DFT results

Formula & Symmetry & Case & experiment & Functional & Remark & Volume [Å³ per atom] \\
\hline
rhombohedral ordered CoGa0.75Al0.25 & R-3m & under an applied pressure of 3 GPa & - & PBEsol & - & 11.2 \\
Co3Ga2Al & I4/mmm & I4/mmm order with 67% unlike pairs & - & SevenNet-0 (machine-learned potential) & - & 11.9 \\
Mn5CoNi & R3m & -2% biaxial strain in the (0001) plane & - & PET-OMAD-S (machine-learned potential) & - & 10.0 \\
rhombohedral Ca4MgSe5 & R-3m & - & - & r2SCAN & - & 25.0 \\
cubic HfRuRhIn & P-43m & - & - & PBEsol & - & 16.2 \\
monoclinic LiBi3O8 & C2/m & - & - & mBEEF & - & 14.8 \\
rhombohedral AgNCO & R3m & - & - & LDA & - & 13.4 \\
triclinic C10H5ClO3 & P-1 & under an applied pressure of 4 GPa & C10H5ClO3 (P-1) at ambient pressure: volume 10.95 Å³/atom (100 K, diffraction) & rVV10 & - & 9.1 \\
cubic Ba2CrNbO6 & Fm-3m & - & - & PBEsol & not the ground state & 12.7 \\
eta-AuSn4 & Ccce & +2% [010] uniaxial strain & unstrained AuSn4 (Aea2): volume 24.84 Å³/atom (diffraction) & r2SCAN & - & 25.7 \\
HfZrPt12In2 & I4/mmm & +4.5% biaxial strain in the (110) plane & - & PET-MAD-S 1.6 (machine-learned potential) & - & 16.9 \\
orthorhombic ordered VMo0.5W0.5S4 & Pmm2 & - & - & r2SCAN+D3(BJ) & - & 17.5 \\
trigonal Pd3In2 & P-3m1 & - & - & r2SCAN-L & - & 19.3 \\
SrMg2Hg2 & I4/mmm & +1.6% biaxial strain in the (100) plane & - & PBEsol & - & 25.8 \\
CTe2 & Cmce & at 4 GPa & - & r2SCAN+D4 & - & 25.6 \\
hexagonal KLuO2 & P63/mmc & under an applied pressure of 20 GPa & - & MACE-MPA-0 (machine-learned potential) & - & 13.3 \\
monoclinic Pd2AlSn & P21/c & -2.4% [001] uniaxial strain & - & CHGNet 0.3.0 (machine-learned potential) & - & 18.0 \\
monoclinic W3Ta7 & C2/m & - & - & BEEF-vdW & - & 17.6 \\
orthorhombic Cs3PO2S2 & Imm2 & - & - & r2SCAN & - & 30.4 \\
tetragonal Ti4O5 & I4/m & +2% [001] uniaxial strain & - & r2SCAN & - & 10.1 \\
NaLa2TlSe4 & P2/m & - & - & HSE06 & - & 30.9 \\
hexagonal ordered Cs2Rb0.5K0.5P & P-6m2 & - & - & PBEsol & - & 40.9 \\
orthorhombic Au3Ga & Immm & - & - & MACE-MPA-0 (machine-learned potential) & doubtful: it relaxed to a cell whose proportions differ from the given one's by over 8% & 17.8 \\
Ga4AsBi3 & P-43m & - & - & PET-MAD-S 1.6 (machine-learned potential) & - & 29.6 \\
Ba3Sr3SnPb2Ge3 & C2 & - & - & HSE06 & - & 34.9 \\
MgTiNi4 & F-43m & - & - & r2SCAN & - & 12.4 \\
tetragonal VNi3AlGa & P4mm & - & - & PBEsol & - & 11.7 \\
trigonal NbRh2Cu3Al2 & P3m1 & - & - & PBEsol & - & 14.3 \\
monoclinic CsZn2I5 & C2 & - & - & AM05 & - & 45.1 \\
triclinic ordered In0.2Al0.8As0.2P0.2Sb0.6 & P1 & - & - & MS1 & - & 27.2 \\
hcp Co & - & -0.8% [1-100] uniaxial strain & unstrained Co (P63/mmc): volume 11.07 Å³/atom (diffraction) & MEAM (force field) & - & 11.0 \\
tetragonal CoGaAl & P42/mmc & +3% [001] uniaxial strain & - & MACE-MPA-0 (machine-learned potential) & - & 15.0 \\